crystal  symmetry  case  functional  remark  result  experiment
NaHf₄Sn₂Si  I4/mcm, #140  no spin  r²SCAN  -  volume 20.6 A^3/atom  -
MoC on 2.2 nm HfO2 and 1 nm SiO2, cap plane with 2 Y, contact plane with 3 Ta and 1 Ti  -  -  PBEsol interface line-up with HSE06 oxide band edges  -  effective WF 4.37 eV  -
Ag₂RhO₂  P-3m1, #164  -  r²SCAN  -  ρ 8.42 g/cm³; energy relative to competing phases 15 meV per atom; cohesive energy Ec 3.92 eV/atom; electronic DOS g(EF) 0.41 per eV per atom  -
Ca₃PI₃  Pm-3m, #221  -  r2SCAN+rVV10  -  magnetic moment per atom 0.00 μB/atom  -
rammelsbergite (NiAs2)  Pnnm  -  r2SCAN+rVV10  -  formation enthalpy -0.30 eV/atom  -
WSe₂:Ta ([Ta] = 10^19.3 cm⁻³, growth temperature 1000 °C, anion share 0.5)  -  -  VASP (PBEsol with hybrid band edges)  -  log₁₀(p/cm⁻³) 18.30; acceptor ionisation energy 0.158 eV; log10 of the solubility limit in cm⁻³ 20.76; μ − μ_sat -0.844 eV  -
Ga-doped Si (10^19.2 cm⁻³) grown at 1100 °C  -  -  VASP (PBEsol with hybrid band edges)  -  log₁₀(p/cm⁻³) 19.20; log10 of the solubility limit in cm⁻³ 19.88; μ − μ_sat -0.325 eV  -
uranium trioxide  Pm-3m, #221  -  r2SCAN+rVV10  -  volume 17.6 A^3/atom  volume = 17.82 Å³/atom (diffraction)
Ba₃(BO₃)As  P6₃/mmc, #194  -  r2SCAN+rVV10  -  formation enthalpy -2.58 eV/atom  -
NbOF3  Imm2  -  r2SCAN+rVV10  -  volume 12.8 A^3/atom  -
NaCl-type cerium monoxide  -  -  GGA-PBE  -  magnetic moment per atom 0.00 μB/atom  -
UPt₂  I4/mmm, #139  -  r²SCAN  -  largest atom-resolved magnetic moment 1.86 μ_B; magnetisation μ0M 0.00 T; magnitude of the spin polarisation of the Fermi-level density of states 0.0 %; FM stabilisation energy against the most favourable competing order -38 meV per magnetic atom  -
cation-first GaIn₃P₄ on +0% strained Si  -  -  GGA-PBEsol  -  absolute value of the barrier strain 5.79 %  -
ZnTe:P ([P] = 10^17.5 cm⁻³, growth temperature 500 °C, anion share 0.6)  -  -  HSE (33% exact exchange) with PBEsol spin-orbit shift  -  acceptor ionisation energy 0.0447 eV  -
DyGa2Te2  P-3m1  -  r²SCAN  -  formation enthalpy -0.83 eV/atom  -
SrNdNi₂  R3m, #160  -  r²SCAN  -  formation enthalpy -0.17 eV/atom  -
LiNi₂Sn  Fm-3m, #225  -  r2SCAN+rVV10  -  magnetic moment per atom 0.00 μB/atom  -
Cu₃Sb₄S₈  Pm, #6  -  GGA-PBE  -  formation enthalpy -0.21 eV/atom  -
Al₂TeSe₂  Imm2, #44  -  HSE06+D3  -  theoretical bandgap energy 0.97 eV  -
CoNiGe₂  Pmn2₁, #31  -  r²SCAN  -  formation enthalpy -0.18 eV/atom  -
Ra₃CoScO₆  Pc, #7  -  r²SCAN  -  magnetic moment per atom 0.00 μB/atom  -
Na₂SnTeO₆  P2₁/c, #14  -  r2SCAN+rVV10  -  ρ 5.70 g/cm³; energy relative to competing phases 28 meV per atom; cohesive energy Ec 4.24 eV/atom  -
ZrFeAs  P-62m, #189  compare: mixture  RPBE  -  V0 (RPBE) 16.10 A^3/atom; RPBE formation energy -0.698 eV/atom; largest atomic magnetic moment calculated with the RPBE functional 1.92 μ_B  -
sodium yttrium chloride  Fddd, #70  -  r2SCAN+rVV10  -  volume 25.2 A^3/atom  Na3YCl6 (P21/c): volume = 25.23 Å³/atom (293 K, diffraction)
CH3|Ge1Si1|H at +0.4% strain with 16.5×10¹² holes per cm²  -  -  VASP (PBE, rigid bands)  -  band gap change due to the Stark effect 37 meV  -
Rb2SnO3  Cmcm  interstitial H  r2SCAN, against HSE06's band edges  -  EC − ED 0.30 eV; acceptor level of interstitial hydrogen above the valence-band maximum 3.63 eV; min(ET − EV, EC − ET) for the deepest defect level 0.30 eV  -
LiBaPdGe  P2₁/m, #11  -  GGA-PBE  -  formation enthalpy -0.55 eV/atom  -
PaPt₃Ge  P4mm, #99  -  r²SCAN  -  formation enthalpy -0.87 eV/atom  -
CsCaRh₄Ge₄  P4/mmm, #123  -  r²SCAN  -  ρ 6.76 g/cm³; energy relative to competing phases -8 meV per atom; cohesive energy Ec 4.69 eV/atom; electronic DOS g(EF) 0.34 per eV per atom  -
Dy2S3  Pnma  -  HSE  4f levels left out  theoretical smallest direct gap 1.34 eV  band gap = 1.77 eV (orthorhombic)
β-MgPd₃  -  -  r²SCAN  -  ρ 9.39 g/cm³; energy relative to competing phases 8 meV per atom; cohesive energy Ec 3.96 eV/atom; electronic DOS g(EF) 0.90 per eV per atom  -
Si: the Si(001) surface with 1 Ga and 3 H added, structure 65fbe1  -  -  Ours   (PBEsol)  -  E − E_start -0.29 eV  -